DFT results

We ran PBEsol on CaCu2O4 (space group I41/a) (-1.5% biaxial strain in the (001) plane) and found that its calculated minimum direct energy gap is 0.743 eV. We ran MACE-MPA-0 (machine-learned potential) on 27R-CSi (-1% uniaxial strain along [1-100]) and found that its V/N is 11 Å³/atom. Measurements on unstrained CSi (27-layer polytype, R3m) find a volume of 10.34 Å³/atom (diffraction). We ran r2SCAN on B2 AlRu (space group Pm-3m) and found that its average DOS within approximately ±0.2 eV of the Fermi level is 0.746 states/eV per atom, its ⟨v_F⟩ is 5.870 10⁵ m/s, its ħω_p (directional average) is 8.041 eV and its orientation-averaged ρλ product is 5.541 10⁻¹⁶ Ω m². We ran WC on tetragonal FeNi9Pt2 (space group P4/mmm) and found that its net spin moment is 0.8 μ_B/atom. We ran PBE on AgCuAs2S2 (space group Pmn21) (-3% biaxial strain in the (010) plane, other dimensions held) and found that its average DOS within approximately ±0.4 eV of the Fermi level is 0.084 states/eV per atom, its E_strained − E_unstrained is 16.81 meV atom⁻¹ and its mean in-plane stress (negative in compression) is -4.264 GPa. When vacancy-ordered double perovskite Rb2SeBr6 (space group Fm-3m) is calculated with MACE-MPA-0 (machine-learned potential), the bulk elastic modulus is 11 GPa. We ran PET-OMat-S+D3(BJ) (machine-learned potential) on InS (space group C2/m) and found that its bulk elastic modulus is 37 GPa. When tetragonal BaCPd2Te (space group P4mm) is calculated with PET-MAD-S 1.6 (machine-learned potential), the c44 is 23.45 GPa. When monoclinic C4MoNVW3 (space group Cm) (+0.75% uniaxial strain along [100]) is calculated with r2SCAN, the lattice parameter a is 12.36 Å, the b-axis length is 2.886 Å, the c-axis length is 5.725 Å, the density is 12.42 g/cm3, the ⟨d_NN⟩ is 2.163 Å and the shortest center-to-vertex distance in the Mo coordination polyhedron is 2.169 Å. When monoclinic S4SnV (space group P2/m) (on the lattice of VSnSe4) is calculated with r2SCAN, the average DOS within approximately ±0.4 eV of the Fermi level is 0.519 states/eV per atom and the largest single-site spin moment (m_max) is 1.195 μB. When cubic MoNi (space group Pm-3m) (on the lattice of NiFe) is calculated with PBE (remark: without LO-TO splitting), the highest Γ-point phonon frequency is 169 cm-1. We ran r2SCAN on tetragonal O6RuSr2Ti (space group I4/m) and found that its DOS spin polarization near E_F is -100 % and its largest single-site spin moment (m_max) is 1.439 μB. We ran PBE+D3 on LuF3 (space group P-3c1) (+3.6% uniaxial strain along [0001], other dimensions held) and found that its CBM effective mass is 0.48 m0. When rhombohedral BiSb3Te6 (space group R3m) (-1% biaxial strain in the (0001) plane) is calculated with PBE+D3(BJ), the E_strained − E_unstrained is 1.461 meV atom⁻¹ and the mean in-plane stress (negative in compression) is -0.733 GPa. When cubic ordered BaHf0.5Zr0.5O3 (space group Fm-3m) (-1% biaxial strain in the (001) plane) is calculated with PBEsol, the E_strained − E_unstrained is 3.759 meV atom⁻¹ and the mean in-plane stress (negative in compression) is -3.983 GPa. We ran HSE06@PBE on Sn4S5Se3 (space group Cm) (-0.8% biaxial strain in the (001) plane) and found that its calculated band gap is 1.1 eV. In experiments on unstrained SnS1.25Se0.75 (alloy, P-3m1), the optical gap is 1.71 eV (300 K, piezoreflectance). We ran AM05 on orthorhombic Hf2NbO8Zr (space group Pmm2) (+1.5% uniaxial strain along [100], other dimensions held) (remark: doubtful) and found that its average DOS within approximately ±0.4 eV of the Fermi level is 0.255 states/eV per atom. We ran vdW-DF-C09 on LiFeN (space group P63mc) (+0.75% uniaxial strain along [0001]) (remark: without LO-TO splitting) and found that its highest Γ-point phonon frequency is 727 cm-1. When rhombohedral ordered Mg0.2Zn0.8S (space group R3m) is calculated with PBE, the c13 is 38.55 GPa, the c33 is 123.3 GPa, the c44 is 23.91 GPa, the Poisson's ratio (Voigt–Reuss–Hill average) is 0.308, the v_L (polycrystal) is 5.407 km/s and the transverse elastic wave velocity in the polycrystal is 2.847 km/s. When Fe5Si3 (space group P63/mcm) (+2% biaxial strain in the (0001) plane) is calculated with r2SCAN+rVV10, the net spin moment is 1.2 μ_B/atom. As measured, unstrained Fe5Si3 (D8_8 (Mn5Si3 type), P63/mcm) has a saturation moment per atom of 0.606 μB (0 K). When trigonal Ga2NP (space group P-3m1) (on the lattice of Al2NP) is calculated with LDA, the average DOS within approximately ±0.2 eV of the Fermi level is 0.275 states/eV per atom and the ⟨v_F⟩ is 10.73 10⁵ m/s. When trigonal ordered MoS0.5SeTe0.5 (space group P3m1) (-2.25% uniaxial strain along [0001], other dimensions held) is calculated with MACE-MPA-0+D3(BJ) (machine-learned potential), the E_strained − E_unstrained is 2.041 meV atom⁻¹ and the uniaxial tensile stress (negative in compression) is -1.510 GPa. When orthorhombic ordered Zr0.25Hf0.5Ti0.25S2 (space group C222) is calculated with PBEsol (remark: doubtful: the gap is so narrow that the bands may be crossed or inverted), the calculated minimum direct energy gap is 0.106 eV. When hexagonal AlInS3 (space group P63/mmc) is calculated with PBE+D3(BJ), the c13 is 47.34 GPa, the c33 is 163.9 GPa, the c44 is 44.60 GPa, the Poisson's ratio (Voigt–Reuss–Hill average) is 0.328, the v_L (polycrystal) is 5.752 km/s and the transverse elastic wave velocity in the polycrystal is 2.912 km/s.